β-cristobalite SiO₂ (I-42d, no. 122), at 7.5 GPa by non-SCC DFTB (tight binding) (remark: doubtful: it relaxed to a cell whose proportions differ from the given one's by over 8%) → volume 10.6 Å³/atom; vs expt.: SiO2 (P3221) at ambient pressure: volume = 12.56 Å³/atom (diffraction)
Cd₄Sn₂S₄TeSe (Amm2, no. 38) by DFT (PBE) → volume 24.5 Å³/atom
GeSi₂N₄ (Pm, no. 6), +3% uniaxial strain along [100] by GFN1-xTB (tight binding) → volume 11.9 Å³/atom
HfTiS₄ (P-4m2, no. 115) by PET-OMat-S (machine-learned potential) → volume 19.6 Å³/atom
AgNiHfF7 (Cmcm) by PBE+U → volume 14.0 Å³/atom
Co5Ge2Si3 (P4/mmm) by DFT (PBE) → volume 11.5 Å³/atom
Ga₅AlP₄As₂ (Cm, no. 8) by DFT (PBEsol) → volume 21.0 Å³/atom
cubic Cs₂SnBr₆ by DFT (PBEsol) → volume 35.1 Å³/atom
Co₂PdNi₂ (R-3m, no. 166), at 10 GPa by r2SCAN meta-GGA → volume 11.2 Å³/atom
Ca3PbF8 (Cmmm), +3% biaxial strain in the (001) plane by PET-MAD-S 1.6 (machine-learned potential) → volume 14.9 Å³/atom
In₄P₂AsSb (P-4m2, no. 115), +0.75% biaxial strain in the (001) plane by GFN1-xTB (tight binding) → volume 28.8 Å³/atom
K₂TaNbO₆ (R3m, no. 160) by DFT (PBEsol) → volume 12.9 Å³/atom
BaAg₂Al (R-3m, no. 166) by PET-OMat-S (machine-learned potential) → volume 27.4 Å³/atom
Fe₇Ni (C2/m, no. 12) by EAM (force field) → volume 11.5 Å³/atom
Pd₄S₅F₃ (Imm2, no. 44), at 9 GPa by DFT (PBEsol) → volume 15.2 Å³/atom
TaNb3As2P2 (Cm), -0.8% uniaxial strain along [100] by PET-OMat-S (machine-learned potential) → volume 16.9 Å³/atom